DFT results

PBEsol run on Cu3Au-type TiIr3, W_Ti defect, sublattice concentration 1/8 finished: substitution energy = 1.1 eV
mTASK run on orthorhombic zinc germanium nitride (space group Pna21, No. 33) finished: calculated largest gap near EF = 2.790 eV, calculated gap between the highest occupied and lowest unoccupied levels = 2.790 eV [lab value: band gap 3.2 eV (powder, diffuse reflectance at room temperature)]
r²SCAN run on TiNbRuAl5 (space group P4/mmm, No. 123) finished: DOS near EF (about ±0.4 eV) = 0.611 states/eV per atom
TM run on VSn2Se6 (space group R-3, No. 148), 2D form, number of layers: 1 (remark: not the ground state; doubtful) finished: calculated VBM–CBM gap = 0.0 eV
HSE06 run on ilmenite-type calcium stannate, (10-11) surface plane, slab thickness = 9.1 Å finished: calculated VBM–CBM gap = 3.8 eV [lab value: bulk CaSnO3 (R-3): band gap 4.4 eV (powder, optical absorption)]
MACE-MPA-0 (machine-learned potential) run on Fe2Co2Ni5Au3 (space group Cm, No. 8) finished: volume per atom = 13 A^3/atom
PBEsol run on PbClI (space group P4/nmm, No. 129) finished: volume per atom = 30 A^3/atom
HISS run on Au2Cu, (001)-oriented film, t ≈ 11 Å, outermost Au atoms replaced with Zn finished: WF = 3.8 eV
r2SCAN+D3(BJ)-ATM run on ordered LiBa0.5Sr0.5Sb (space group P-3m1, No. 164), (11-20) surface plane, slab thickness = 12.1 Å finished: valence band maximum below the vacuum level = 3.7 eV
r²SCAN run on PbGe2Br6, 2D form finished: electron affinity χ = 4.2 eV
HSE12s run on Nb4CuGaC2 (space group P-6m2, No. 187), (11-20) surface plane, slab thickness = 7.8 Å (remark: doubtful: it includes the strain energy of another functional's geometry) finished: surface formation energy = 2.7 J m⁻²
PBEsol+D3(BJ) run on lithium hydroxide (space group P4/nmm, No. 129), neutral V_O defect, supercell size: 24 atoms, reference: pure elements (remark: doubtful: it includes the strain energy of another functional's geometry) finished: E_form = 4.5 eV
r²SCAN run on magnesium boron nitride (space group P4/mmm, No. 123), P_B defect, sublattice concentration 1/8 finished: maximum site-projected spin moment = 0.133 μB
PBEsol+D3 run on ordered MgGeP0.5As1.5 (space group C2, No. 5) finished: electron effective mass = 0.09 mₑ
PBEsol run on TiTa5Al2C4 (space group P-3m1, No. 164), vanadium dopant on a tantalum site (site 2 of 3), sublattice concentration 1/20 finished: substitution energy = 0.3 eV
HSE06 run on strontium lutetium oxide (space group I41/amd, No. 141), S_O defect, sublattice concentration 1/16 (remark: doubtful: it includes the strain energy of another functional's geometry) finished: substitution energy = 2.7 eV